Bi substituting for Sr (Bi_Sr) in FeSr3N3 (P63/m, hexagonal) (substituted fraction x = 1/12) was studied in r²SCAN, where its ΔE_sub equals 2.4 eV.
IrYCa(110) (F-43m, cubic) (thickness t = 11.9 Å) was studied in TASK, where its E_vac − E_F equals 2.4 eV.
Sb substituting for Pb (Sb_Pb) (site 2 of 3) in Pb4S3Te (Cm, monoclinic) (with 25% antimony) was studied in HSE, where its theoretical largest spacing between adjacent energy levels near the Fermi level equals 0.657 eV and its theoretical energy gap between occupied and unoccupied states equals 0.000 eV.
B2 cobalt aluminide (Pm-3m, cubic) was studied in PBEsol+DMFT, where its largest paramagnetic-state d-shell local moment at long times equals 0.146 μ_B and its instantaneous d-shell moment (maximum over sites) equals 1.313 μ_B.
Within r²SCAN, In3Ni2 (P-3m1, trigonal) (remark: doubtful: the k-mesh, or the interpolation on it, may be too coarse) is found to have a unit cell dimension a of 4.388 angstrom and a c-axis length of 5.280 angstrom. As measured, it has a = 4.39 Å (experimental value quoted from a crystallographic compilation).
TaRhAl2 (P4/mmm) was studied in WC (remark: doubtful), where its ⟨v_F⟩ equals 5.010 10⁵ m/s.
PbMgSSe(11-20) (P-6m2, hexagonal) (thickness t = 8.0 Å) was studied in HSE, where its theoretical energy gap equals 2.3 eV.
Within SevenNet-0 (machine-learned potential), Sn2Cd2PSb3 (C2, monoclinic) is found to have a bulk modulus K of 38 GPa.
Within MN15-L, As substituting for Te (As_Te) (site 3 of 4) in Cd2SeTe (Cm, monoclinic) (with 25% arsenic) is found to have a theoretical largest spacing between adjacent energy levels near the Fermi level of 0.490 eV and a theoretical energy gap between occupied and unoccupied states of 0.000 eV.
Ti substituting for Si (Ti_Si) in thortveitite-type indium disilicate (substituted fraction x = 1/6) was studied in r²SCAN, where its theoretical largest spacing between adjacent energy levels near the Fermi level equals 3.576 eV and its theoretical energy gap between occupied and unoccupied states equals 3.576 eV.
A 2D sheet of SnGeS2Se2 (P21/m, monoclinic) (1-layer-thick film) was studied in HISS (remark: doubtful), where its E_vac − E_CBM equals 5.7 eV.
SnPd(10-10) (P63/mmc, hexagonal) (thickness t = 14.1 Å) was studied in r²SCAN, where its average DOS within approximately ±0.2 eV of the Fermi level equals 0.513 states/eV per atom.
A neutral W vacancy in HfWRuC (P-6m2) (32-atom cell, from the pure elements) was studied in AM05 (remark: doubtful: it includes the strain energy of another functional's geometry), where its ΔE_f equals 4.1 eV.
Within PET-MAD-S 1.6 (machine-learned potential), AuZr2B2 (Cmmm, orthorhombic) is found to have a bulk modulus K of 152 GPa.
Within r²SCAN, Mo5WTa4(110) (P4/mmm, tetragonal) (thickness t = 6.8 Å) (remark: doubtful) is found to have an average DOS within approximately ±0.2 eV of the Fermi level of 0.991 states/eV per atom.
Within AM05, Co2FeS4 (I41/amd, tetragonal) is found to have an average DOS within approximately ±0.4 eV of the Fermi level of 0.742 states/eV per atom.
Within r2SCAN+SOC, Au substituting for Nb in D022 NbAl3 (I4/mmm) (1 in 9) is found to have an average DOS within approximately ±0.4 eV of the Fermi level of 0.197 states/eV per atom.
Within HSE, PdIrLa2 (Fm-3m, cubic) is found to have an average DOS within approximately ±0.4 eV of the Fermi level of 0.488 states/eV per atom.
Ga2In2Ca(100) (I4/mmm, tetragonal) (thickness t = 4.6 Å) was studied in HSE (remark: doubtful), where its average DOS within approximately ±0.2 eV of the Fermi level equals 0.400 states/eV per atom.
Within r²SCAN, La2RuFeSi4 (Amm2) is found to have a Debye temperature from elastic constants of 436.0 K.
GaSc6YN8 (Pmm2, orthorhombic) was studied in SCAN0, where its theoretical largest spacing between adjacent energy levels near the Fermi level equals 2.225 eV and its theoretical energy gap between occupied and unoccupied states equals 2.225 eV.
Within r²SCAN, the (100) surface of MgCdS2 (P-4m2) (14.2 Å film) is found to have an ionization potential (IP) of 6.3 eV.
Within HSE, the (100) surface of Nb6VPt (I4/mmm) (11.4 Å film) is found to have an E_vac − E_F of 4.5 eV.
Within r²SCAN, the (10-11) surface of Ru6Pt (R-3m) (9.3 Å film) is found to have a surface energy of 2.9 J m⁻².